Computed values

manganese aluminum (MnAl) in P4/mmm, tetragonal, Hf incorporated on the Mn sublattice, substitution level 1/16 by HSE06 hybrid DFT (remark: doubtful: the cell isn't fully relaxed) -> substitution energy -0.35 eV
Co2Pt2Ni4SiGe3 in I4mm, tetragonal by PET-OMat-S (machine-learned potential) -> transverse speed of sound in a polycrystal 2.202 km/s, elastic Debye temperature 315.1 K
hcp Ru in P63/mmc, (10-11) surface, 10.2 Å film by HSE06 hybrid DFT -> density of states within about 0.2 eV of the Fermi level 0.793 states/eV per atom
Nb-Pt-Cu compound Nb5Pt4Cu in P4/mmm, tetragonal, neutral Nb-on-Pt antisite defect (site 1 of 2), relative to the pure elements, supercell of 40 atoms by PET-OMAD-S (machine-learned potential) -> formation energy 2.14 eV
LiTbSe2 in R-3m, (11-20) surface, 8.1 Å film by DFT (PBEsol) -> mean distance to the nearest neighbour 2.618 Å, distance between the film's outermost nuclei 6.208 Å, shortest distance between two atoms 2.534 Å
HgZn3S4 in R3m, neutral Zn vacancy (site 6 of 6), 48-atom cell, from the pure elements by DFT (PBEsol) -> formation energy 3.65 eV
manganese tantalum fluoride (MnTa2F12), neutral vacancy on the F sublattice (site 6 of 6) in a sheet, calculated in a cell of 30 atoms by HSE06 hybrid DFT -> electron affinity 3.65 eV
β′-Mg9Si5, As incorporated on the Si sublattice (site 1 of 3), substitution level 1/10 by r2SCAN meta-GGA -> lattice constant a 7.146 Å, lattice constant c 12.29 Å, mean distance from the doped site to its 9 nearest neighbours 2.846 Å, change in volume per atom 0.167 %
LaNi2Ga5 in Immm by r2SCAN+rVV10 -> density of states within about 0.4 eV of the Fermi level 0.319 states/eV per atom
niobium molybdenum sulfide (NbMo3S8), freestanding sheet by DFT (PBEsol) -> work function 5.92 eV
Ru-Rh-Al compound Ru2RhAl3 in P-3m1, trigonal, (10-10) facet, 10.9 Å slab by mBEEF (remark: doubtful: it includes the strain energy of another functional's geometry) -> surface energy 2.87 J/m²
δ′-NbN in P63/mmc, Co substituting for Nb, 1 in 24 by HSEsol -> net spin moment of the cell 3.317 μB, largest spin moment on one atom 2.334 μB
ytterbium ruthenium phosphide (YbRu2P2) in I4/mmm, tetragonal, neutral vacancy on the Yb sublattice, calculated in a cell of 25 atoms by r2SCAN meta-GGA (remark: doubtful) -> density of states within about 0.4 eV of the Fermi level 1.650 states/eV per atom
Ti2FeCoSb2 in I-42d by PBEsol+DMFT -> largest lasting moment of a d shell in the paramagnet 0.798 μB, largest instantaneous moment of a d shell 1.798 μB, mass enhancement of the quasiparticles 1.648
Pd-Au-Al compound Pd5Au2Al in I4/mmm, tetragonal, neutral vacancy on the Al sublattice, relative to the pure elements, supercell of 32 atoms by vdW-DF (remark: doubtful: it includes the strain energy of another functional's geometry) -> formation energy 3.49 eV
VCu3O6 in Cmc21 by HSE06 hybrid DFT -> calculated band gap 2.49 eV
CaFe6Ge6 in P6/mmm, Mo substituting for Fe, 1 in 18 by DFT (PBEsol) (remark: doubtful) -> lattice constant a 5.028 Å, lattice constant c 8.033 Å, mean distance from the doped site to its 10 nearest neighbours 2.584 Å, change in volume per atom 1.878 %
CuAl2PSe2 in F222, orthorhombic by r2SCAN meta-GGA -> bulk modulus 79 GPa
Ca-Au-Zn-Ga compound CaAu2Zn2Ga2 in R-3m, rhombohedral, Al incorporated on the Zn sublattice, substitution level 1/8 by DFT-LDA -> density of states within about 0.4 eV of the Fermi level 0.370 states/eV per atom
Mn-Fe-Co-Ni compound Mn2FeCo2Ni7 in P4mm, tetragonal, Cu incorporated on the Mn sublattice (next to 12 Ni), substitution level 1/8 by DFT (PBEsol) -> density of states within about 0.4 eV of the Fermi level 1.183 states/eV per atom, spin polarisation near the Fermi level 0.07 %, net spin moment of the cell 55.83 μB, largest spin moment on one atom 3.030 μB
BaHfS3 in Pnma by SG4 -> calculated band gap 1.15 eV
Ca-Zn-In compound Ca2Zn3In in Cm, monoclinic by DFT (PBEsol) (remark: without LO-TO splitting) -> highest zone-center phonon frequency 197 cm⁻¹
Cr-Co compound CrCo4 in I4/m, tetragonal, (1 1 0) facet, 11.6 Å slab by r2SCAN meta-GGA (remark: doubtful) -> work function 4.53 eV
magnesium ruthenium iridium germanide (MgRuIrGe) in F-43m, cubic, Li incorporated on the Mg sublattice, substitution level 1/8 by DFT (PBEsol) (remark: doubtful) -> substitution energy 0.24 eV
Al5P2As3 in Imm2 by PET-OMAD-S+D3(BJ) (machine-learned potential) -> formation energy -0.42 eV per atom
Co-Pd-Ni compound Co2PdNi4 in R-3m, rhombohedral, (11-20) facet, 3.8 Å slab by r2SCAN meta-GGA -> density of states within about 0.2 eV of the Fermi level 0.997 states/eV per atom, spin polarisation near the Fermi level -66.49 %, largest spin moment on one atom 2.154 μB
CaY2Ag6 in P6/mmm, (10-10) surface, 21.0 Å film by optPBE-vdW (remark: doubtful: it includes the strain energy of another functional's geometry) -> surface energy 1.04 J/m²
yttrium nitride (Y5N) in R-3m, rhombohedral, (11-20) facet, 3.5 Å slab by r2SCAN meta-GGA -> calculated band gap 0.00 eV
indium gallium arsenide (In4GaAs5) in I-4m2, tetragonal by DFT (PBEsol) (remark: without LO-TO splitting) -> highest zone-center phonon frequency 241 cm⁻¹ [experiment: In0.8Ga0.2As (alloy, F-43m): highest zone-centre phonon = 250 cm⁻¹ (far-infrared reflectivity)]
Zr3GeS2Se6 in P1 by rev-vdW-DF2 -> density of states within about 0.4 eV of the Fermi level 0.338 states/eV per atom, energy of mixing from Zr2SSe3 and Ge2SSe3 in the P-1 structure 49.33 meV/atom
Cs2RbI3 in Immm, (100) surface, 5.3 Å film by HSE06 hybrid DFT -> calculated band gap 4.62 eV
C49 zirconium disilicide (1 0 0) surface, 9.2 Å slab by DFT (PBEsol) -> mean distance to the nearest neighbour 2.524 Å, distance between the film's outermost nuclei 7.671 Å, shortest distance between two atoms 2.344 Å